{"compound": "Si4GeC3", "space_group": "P-43m", "system": "boron incorporated on the germanium sublattice (B_Ge), 1-in-4 replacement", "method": "PBE", "remark": "doubtful: it includes the strain energy of another functional's geometry", "substitution energy [eV]": -2.23}
{"compound": "ordered CdS0.5Se0.5", "space_group": "Pmn21", "method": "LDA", "volume [Å³/atom]": 25.5}
{"compound": "bcc indium metal(111) surface", "system": "4.3 Å thick", "method": "r2SCAN", "work function [eV]": 4.03, "observed": "In (I4/mmm): work function = 4.12 eV"}
{"compound": "Co2GaAl", "space_group": "P4/mmm", "system": "(110) surface, 8.0 Å film", "method": "revPBE", "remark": "doubtful: it includes the strain energy of another functional's geometry", "surface energy [J/m2]": 1.55}
{"compound": "Sb2SeTe2", "space_group": "R3m", "system": "2D slab, number of layers: 1", "method": "HSE06@PBE", "remark": "doubtful", "electron affinity [eV]": 4.34}
{"compound": "Hf4NbC5(110) surface", "space_group": "I4/mmm", "system": "6.9 Å thick", "method": "r2SCAN", "work function [eV]": 3.66}
{"compound": "Na2Se2S", "space_group": "Cmc21", "method": "r2SCAN", "electron effective mass [m_e]": 0.40}
{"compound": "SnSi2Ge3", "space_group": "P3m1", "system": "sulfur incorporated on the germanium sublattice (S_Ge) (next to 1 Ge and 3 Sn), 1-in-12 replacement", "method": "AM05", "density of states within about 0.4 eV of the Fermi level [states/eV per atom]": 0.225}
{"compound": "ordered Sn0.2Si0.3Ge0.5", "space_group": "Cm", "system": "phosphorus incorporated on the germanium sublattice (P_Ge) (site 2 of 5), 1-in-15 replacement", "method": "LDA", "remark": "doubtful: it includes the strain energy of another functional's geometry", "substitution energy [eV]": 0.47}
{"compound": "ordered Sc0.5In0.5N", "space_group": "R-3m", "system": "germanium incorporated on the indium sublattice (Ge_In), biaxially strained by -2% in the (0001) plane ({111} in cubic notation), substituted fraction 1/7", "method": "PBEsol", "lattice constant a [Å]": 3.187, "lattice constant c [Å]": 15.70, "mean distance from the doped site to its 6 nearest neighbours [Å]": 2.202, "change in volume per atom [%]": -0.293}
{"compound": "ordered Al1.5Ga0.5O3", "space_group": "R3", "system": "neutral vacancy on the oxygen sublattice (V_O) (site 1 of 2), simulation box of 40 atoms", "method": "PBE0@PBE", "calculated widest gap near the Fermi level [eV]": 5.393, "calculated gap between filled and empty levels [eV]": 5.393, "observed": "Al1.5Ga0.5O3 (alloy, R-3c): band gap = 7.88 eV (film, XPS energy-loss onset)"}
{"compound": "ZrO2 (zirconium(IV) oxide)", "space_group": "Ccce", "system": "neutral vacancy on the oxygen sublattice (V_O), (110) biaxial strain ε = +2%, 24-atom cell, Zr-rich limit", "method": "r2SCAN", "remark": "doubtful: it includes the strain energy of another functional's geometry", "formation energy [eV]": 0.73}